DFT results

Task: estimate the PBEsol result for CaO2Sn [Pmmn, No. 59].
Answer: formation energy -2.09 eV per atom

Task: estimate the PBEsol result for InGaAl2Sb4 [I-4].
Answer: mean electron effective mass 0.04 electron masses

Q: What does M06 give for LaInO3 [P63/mmc] (-2.4% biaxial strain in the (0001) plane)?
A: The computed smallest direct gap is 4.319 eV.

Task: estimate the PBEsol result for Ni2Sn [Fd-3m].
Answer: lowest optical phonon at the zone centre (negative if imaginary) -79.49 cm⁻¹

Q: What does PBEsol give for Co2GaRu [Fm-3m, No. 225] (same cell size and shape as FeCo2Ga) (remark: without LO-TO splitting)?
A: The highest zone-center phonon frequency is 272 cm⁻¹.

Task: estimate the r2SCAN result for Cd5OSe4 [I-4m2, No. 119].
Answer: mean electron effective mass 0.08 electron masses

Q: What does HSE06 give for InO6ScSnSr [R3, No. 146]?
A: The formation energy is -2.45 eV per atom.

In experiments on Li3N (P6/mmm), the volume is 11.36 Å³/atom (diffraction).
Q: What does HISS give for Li3N [Pm-3m]?
A: The volume is 14.1 Å³ per atom.

Q: What does r2SCAN give for RbCu3TeSe [P3m1]?
A: The computed smallest direct gap is 1.499 eV.

Q: What does PBEsol give for ordered Mg0.25Zn0.75O [P3m1, No. 156] (uniaxial [0001] strain of +0.75%)?
A: The energy relative to the unstrained cell is 0.149 meV/atom and the uniaxial stress, positive in tension is 0.986 GPa.

In experiments on IrV3 (Pm-3n), the volume is 13.70 Å³/atom (diffraction).
Q: What does WC give for A15 IrV3?
A: The volume is 13.4 Å³ per atom.

When unstrained CoPt3 (Pm-3m) is measured, the volume is 14.06 Å³/atom (diffraction).
Q: What does r2SCAN give for CoPt3 [C2/m, No. 12] (+2.4% equibiaxial strain in (001))?
A: The volume is 14.8 Å³ per atom.

Task: estimate the PET-OMat-S (machine-learned potential) result for InPtRhTi [I-4m2, No. 119].
Answer: lowest optical phonon at the zone centre (negative if imaginary) 110.5 cm⁻¹

Q: What does vdW-DF give for 4H-ZnS [P63mc] (+0.5% uniaxial strain along [0001])?
A: The energy relative to the unstrained cell is 0.207 meV/atom and the uniaxial stress, positive in tension is 0.626 GPa.

Task: estimate the SG4 result for Ni2V [I4/mmm, No. 139].
Answer: density of states within about 0.4 eV of the Fermi level 0.805 states/eV per atom

In experiments on unstrained ZrB2 (P6/mmm), the volume is 10.18 Å³/atom (diffraction).
Task: estimate the LDA result for AlB2-type ZrB2 [P6/mmm] (-0.5% biaxial strain in the (10-10) plane).
Answer: volume 9.8 Å³ per atom